Cd2(C4O4)(OH)2 (Pbca): theory against experiment

### Volume
| source | value | notes |
|---|---|---|
| r2SCAN+rVV10 | 11.21 Å³/atom | calculated |
| expt. | 11.34 Å³/atom | 291 K, diffraction |